Computed values

When InAs (P63mc) is measured, the highest zone-centre phonon is 217.2 cm⁻¹ (nanostructure, 78 K, Raman scattering). With vdW-DF3-opt2, we obtain for wurtzite InAs (+2% uniaxial strain along [11-20]) (remark: without LO-TO splitting) a highest-frequency Γ mode without LO–TO splitting of 203 1/cm. Calculations on the Sc-Rh-Fe-Cd compound ScRhFeCd (No. 119) with DFT-LDA yield an average DOS within approximately ±0.4 eV of the Fermi level of 1.177 states/eV per atom, a spin polarization near EF of -67.05 % and a maximum local spin moment of 1.976 μB. Calculations on ordered In₀.₂Al₀.₈Sb (No. 44) with r2SCAN meta-GGA (remark: doubtful) yield a conduction-band effective mass of 0.30 m_e. Calculations on the Ti-Nb-Al compound TiNb₂Al (No. 131) with DFT (PBEsol) yield an average volume per atom of 16.7 Å3/atom. Calculations on ordered CsBa₀.₇₅Sr₀.₂₅As₀.₅Sb₀.₅ (No. 42) with r2SCAN meta-GGA yield a volumetric mass density of 4.066 g/cm³, an average distance from each atom to its closest neighbor of 3.422 Å, an a-axis lattice constant of 11.59 Å, a length of lattice vector b of 11.62 Å, a c lattice constant of 17.29 Å and a mean nearest-neighbour (NN) distance of strontium for a coordination number of 4 of 3.279 Å. Calculations on hexagonal close-packed Al (-0.8% uniaxial strain along [0001]) with HISS yield an average Fermi velocity of 17.03 10⁵ m/s, a strain energy of 0.404 meV atom⁻¹ and a uniaxial normal stress (compression negative) of -1.011 GPa. Calculations on Ag3AuInSn (P3m1) (on the lattice of Pd3AuInSn) with r2SCAN meta-GGA yield an average DOS within approximately ±0.2 eV of the Fermi level of 0.287 states/eV per atom, a direction-averaged ωp of 7.229 eV, an intraband plasma frequency ωp (E ∥ ab) of 7.405 eV, an ωp ∥ c of 6.864 eV, a direction-averaged ρλ of 11.22 10⁻¹⁶ Ω m² and a ρλ perpendicular to the c-axis of 10.86 10⁻¹⁶ Ω m². With r2SCAN meta-GGA, we obtain for In₂Al₄Sb₃As₃ (No. 156) an average volume per atom of 27.8 Å3/atom.